{"compound": "BeCd3Te2Se2", "space_group": "Cmm2, No. 35", "method": "PET-MAD-S 1.6 (machine-learned potential)", "heat of formation [eV per atom]": -0.64}
{"compound": "W2N3", "space_group": "P63/mmc, No. 194", "method": "vdW-DF3-opt2", "heat of formation [eV per atom]": -0.28}
{"compound": "In3GaTeSe2S", "space_group": "P2/m, No. 10", "method": "SG4", "remark": "doubtful: it includes the strain energy of another functional's geometry", "heat of formation [eV per atom]": -0.38}
{"compound": "VIrAl2", "space_group": "Fm-3m, No. 225", "method": "DFT (PBEsol)", "heat of formation [eV per atom]": -0.56}
{"compound": "SrAu2AgZn2", "space_group": "P-3m1, No. 164", "method": "r2SCAN+D4", "heat of formation [eV per atom]": -0.43}
{"compound": "Rb3Cd2Cl7", "space_group": "I4/mmm", "method": "vdW-DF3-opt1", "remark": "doubtful: it includes the strain energy of another functional's geometry", "heat of formation [eV per atom]": -1.73}
{"compound": "Y2Cu3AlGa", "space_group": "Cm, No. 8", "method": "DFT (r2SCAN)", "heat of formation [eV per atom]": -0.41}
{"compound": "TaPd3", "space_group": "P63/mmc", "method": "r2SCAN+SOC", "heat of formation [eV per atom]": -0.45, "measured": "TaPd3 (I4/mmm): formation enthalpy -144.4 kJ/mol (direct synthesis calorimetry at 1473 K)"}
{"compound": "CsK5S6", "space_group": "Amm2, No. 38", "method": "DFT (r2SCAN)", "heat of formation [eV per atom]": -1.12}
{"compound": "PtPd3Au2", "space_group": "P4/mmm", "method": "DFT (r2SCAN)", "heat of formation [eV per atom]": -0.06}
{"compound": "ZrPtNiPd3", "space_group": "R3m, No. 160", "method": "SevenNet-l3i5 (machine-learned potential)", "heat of formation [eV per atom]": -0.43}
{"compound": "K2Sc2TeSeS2", "space_group": "Cm, No. 8", "method": "DFT (r2SCAN)", "heat of formation [eV per atom]": -1.83}
{"compound": "WTe2", "space_group": "Pmn21", "system": "sheet, 1 layer", "method": "PET-OMAD-S (machine-learned potential)", "remark": "doubtful: it includes the strain energy of another functional's geometry", "heat of formation [eV per atom]": -0.06}
{"compound": "Ba8SrCa3N4Bi4", "space_group": "I4/mmm", "method": "GAM", "heat of formation [eV per atom]": -0.40}
{"compound": "In3Al2P5", "space_group": "Cm, No. 8", "method": "hybrid DFT (HSE06)", "heat of formation [eV per atom]": -0.49}
{"compound": "Cs3InBr4", "space_group": "I4/mmm, No. 139", "method": "DFT (LDA)", "remark": "doubtful: it includes the strain energy of another functional's geometry", "heat of formation [eV per atom]": -1.67}
{"compound": "Ti2Te2P", "space_group": "R-3m, No. 166", "method": "DFT (LDA)", "remark": "doubtful: it includes the strain energy of another functional's geometry", "heat of formation [eV per atom]": -0.98}
{"compound": "NaCuBrI", "space_group": "P3m1, No. 156", "method": "DFT (r2SCAN)", "heat of formation [eV per atom]": -1.01}
{"compound": "Tl2MnSnBr6", "space_group": "R-3", "method": "DFT (r2SCAN)", "heat of formation [eV per atom]": -1.11}
{"compound": "ZrSnS4", "space_group": "Cm, No. 8", "method": "r2SCAN+SOC", "remark": "doubtful: it includes the strain energy of another functional's geometry", "heat of formation [eV per atom]": -1.10}
{"compound": "Mg6CdZnO8", "space_group": "C2/m, No. 12", "method": "DFT (r2SCAN)", "heat of formation [eV per atom]": -2.54}
{"compound": "VMoO5", "space_group": "P4/n, No. 85", "method": "BEEF-vdW", "remark": "doubtful", "heat of formation [eV per atom]": -2.20}
{"compound": "CoNiCu2", "space_group": "R3m, No. 160", "method": "SOGGA", "remark": "doubtful: it includes the strain energy of another functional's geometry", "heat of formation [eV per atom]": 0.05}
{"compound": "TiWN", "space_group": "I41md, No. 109", "method": "DFT (PBEsol)", "heat of formation [eV per atom]": -0.89}